DFT results

In experiments on KTaO3 (Pm-3m), the Poisson's ratio is 0.27 and the Debye temperature is 594 K (cubic perovskite, from elastic constants, low-temperature limit). With r2SCAN meta-GGA, we obtain for cubic perovskite KTaO$_{3}$ (P4mm before relaxation) an energy difference ΔE with respect to the Pm$\bar{3}$m phase of -0.01 meV/atom, a Poisson's ratio (Voigt–Reuss–Hill average) of 0.236, a longitudinal wave velocity of the polycrystalline aggregate of 7.478 km s⁻¹, a transverse sound velocity v$_{t}$ of the polycrystalline aggregate of 4.398 km s⁻¹ and a θ$_{D}$ from elastic constants of 621.0 K.

With DFT (PBEsol), we obtain for HfFeBC (P4/nmm) (+1.5% biaxial strain in the (001) plane) (remark: not the ground state) a perpendicular strain ε$_{⊥}$ along the (001) normal of -0.807 %.

In experiments on unstrained C6H11NO5 (P1), the volume is 8.15 Å³/atom (150 K, diffraction). With r2SCAN+D3(BJ), we obtain for C$_{6}$H$_{11}$NO$_{5}$ (P1) (+1.5% strain applied along the [010] axis) a V/N of 8 Å³ per atom.

Calculations on Sn8TeSe7 (Cm) with SOGGA yield an electron effective mass of 0.21 m_0.

Calculations on CrVTiN3 (P3m1) with PBEsol+DMFT (remark: not the ground state) yield a highest long-lived on-site d-electron moment in the paramagnetic (PM) phase of 2.322 μ_B and a largest unscreened (instantaneous) d-shell local moment of 2.693 μ_B.

Calculations on Mo$_{4}$GaC$_{2}$P (P$\bar{6}$m2) with SCAN (remark: doubtful: it includes the strain energy of another functional's geometry) yield an E$_{f}$ of -0.1 eV per atom.

With evGW0@r2SCAN, we obtain for Ca3Ga2O6 (I4/mmm) an optical reflectivity at a wavelength of 589 nm of 8.801 %, a refractive index n (λ = 589 nm) of 1.844, an optical constant k at λ = 589 nm of 0.000, a refractive index n (λ = 193 nm) of 2.131 and an optical constant k at λ = 193 nm of 0.177.

Calculations on RbMg$_{4}$Bi$_{3}$ (P4/mmm) with r2SCAN meta-GGA yield a harmonic average of the effective mass of holes over crystal directions of 0.464 m_0.

Calculations on CoNiV2Sb4 (P-3m1) (-1.5% biaxial strain in the (0001) plane) with DFT (PBEsol) yield a density of states within about 0.2 eV of the Fermi energy of 0.725 states/eV per atom, a strain energy of 3.577 meV/atom and an average in-plane stress (σ$_{xx}$ + σ$_{yy}$)/2 (tensile > 0) of -2.207 GPa.

With DFT (PBEsol), we obtain for NbIrNiAl (P4$_{2}$/mmc) an optical reflectivity at a wavelength of 589 nm of 51.04 %, a refractive index n (λ = 589 nm) of 3.363, an optical constant k at λ = 589 nm of 2.905, a refractive index n (λ = 193 nm) of 1.683 and an optical constant k at λ = 193 nm of 2.379.

Calculations on Ni$_{2}$Pd$_{4}$Cu$_{3}$Sn$_{3}$ (P3m1) (P = 4 GPa) with r2SCAN meta-GGA yield an a-axis length of 4.334 Å, a cell length c of 10.64 Å, a D$_{calc}$ of 10.46 g/cm3, a mean nearest-neighbour (NN) spacing of 2.566 Å, a d$_{min}$(Pd–first shell) of 2.561 Å and a maximum distance from Pd to its first-shell neighbors of 3.235 Å.

Calculations on MnB$_{4}$ (Pnnm) ((100) in-plane biaxial strain of +1%) with MS0 yield a density of states within about 0.2 eV of the Fermi energy of 0.097 states/eV per atom, a spin polarisation near the Fermi level of -16.26 % and a maximum site-projected spin moment of 0.643 μ_B.

Calculations on Co$_{2}$NiCu$_{2}$ (C2/m) (+1% strain applied along the [010] axis) with DFT (PBEsol) yield a net magnetization of 0.7 μB per atom.

Calculations on GaAl$_{3}$P$_{3}$Sb (R3m) with GFN1-xTB (tight binding) yield a K$_{0}$ of 71 GPa.

With DFT-LDA, we obtain for Hf$_{4}$PbSe$_{8}$Te$_{2}$ (P3m1) (remark: doubtful: it includes the strain energy of another functional's geometry) an E$_{f}$ of -1.0 eV per atom.

Calculations on Pb$_{3}$Te$_{2}$Br$_{2}$ (C2/m) ((001) in-plane biaxial strain of -1.5%) with DFT (PBEsol) yield a V/N of 35 Å³ per atom.

With HLE17, we obtain for HgF (I4/mmm) an electron effective mass of 0.42 m_0.

With PET-MAD-S 1.6 (machine-learned potential), we obtain for Pb2ZnSSe2 (Cmc21) a K$_{0}$ of 19 GPa.

Calculations on SiGeSb$_{2}$Se$_{6}$ (R$\bar{3}$) (R$\bar{3}$ ordered phase, 100% dissimilar pairs) with revPBE0 yield a calculated E$_{g}$ of 1.6 eV.

With DFT (PBEsol), we obtain for AuScSe$_{2}$ (P3m1) (in the unit cell of AgScSe$_{2}$) an electron effective mass of 0.15 m_0.

With DFT (PBEsol), we obtain for LiGaC (P6$_{3}$/mmc) a min. optical phonon freq. at Γ (imag. as negative) of 57.97 cm⁻¹, a one-third of the trace of the high-frequency dielectric tensor of 11.26 and an orientationally averaged refractive index in the long-wavelength limit of 3.356.

Calculations on C$_{3}$H$_{20}$Cl$_{2}$N$_{2}$O$_{5}$Pt (P$\bar{1}$) (P = 2 GPa) with r2SCAN+D3(BJ) yield a calculated E$_{g}$ (direct) of 2.398 eV.

Calculations on tetragonal SrTiO$_{3}$ (I4/mcm) (ε$_{biax}$ = +1.5% in the (110) plane, all other strains zero) with HSE06 hybrid DFT yield a mean nearest-neighbour (NN) spacing of 2.117 Å, a d$_{min}$(O–first shell) of 1.949 Å and a maximum distance from O to its first-shell neighbors of 1.979 Å.

With HSE06 hybrid DFT, we obtain for Ga6NP4As (P3m1) (remark: doubtful: the run may have ended in a false, metastable or unconverged electronic or spin state) a calculated E$_{g}$ (direct) of 0.295 eV.

With DFT (PBEsol), we obtain for Ta$_{3}$Pd (Cmmm) a K$_{0}$ of 214 GPa.

With OFR2, we obtain for Hg$_{4}$Se$_{3}$Te (R3m) a V/N of 30 Å³ per atom.

With HSE06 hybrid DFT, we obtain for GaAlBP$_{3}$ (Cm) (in the unit cell of GaAlBAs$_{3}$) (remark: doubtful) an electron effective mass of 0.31 m_0.

With bond-order (force field), we obtain for Cd$_{3}$Zn$_{2}$Te$_{5}$ (Cm) ((100) in-plane biaxial strain of -1.6%) a V/N of 31 Å³ per atom.

With DFT (PBEsol), we obtain for Ca$_{2}$Fe$_{2}$Pb$_{2}$C (C2/m) ((001) in-plane biaxial strain of -1.5%) a V/N of 19 Å³ per atom.

Calculations on CoPt$_{4}$Zn (P4/mmm) with DFT (PBEsol) yield a longitudinal wave velocity of the polycrystalline aggregate of 4.561 km s⁻¹, a transverse sound velocity v$_{t}$ of the polycrystalline aggregate of 2.291 km s⁻¹ and a θ$_{D}$ from elastic constants of 317.6 K.

Calculations on TiCr2RuC2 (P63/mmc) with HSE06 hybrid DFT (remark: doubtful: the cells may be in different spin or electronic states, so their differences needn't come from the stated change) yield an E$_{f}$ of 0.1 eV per atom.

Calculations on PuSi (Fm$\bar{3}$m) with PBEsol+SOC (remark: not the ground state) yield a density of states within about 0.2 eV of the Fermi energy of 3.311 states/eV per atom, a maximum site-projected spin moment of 4.192 μ_B, a magnitude of the largest atomic orbital magnetic moment of 3.122 μ_B and an energy difference ΔE with respect to the Pnma phase of 380.6 meV/atom.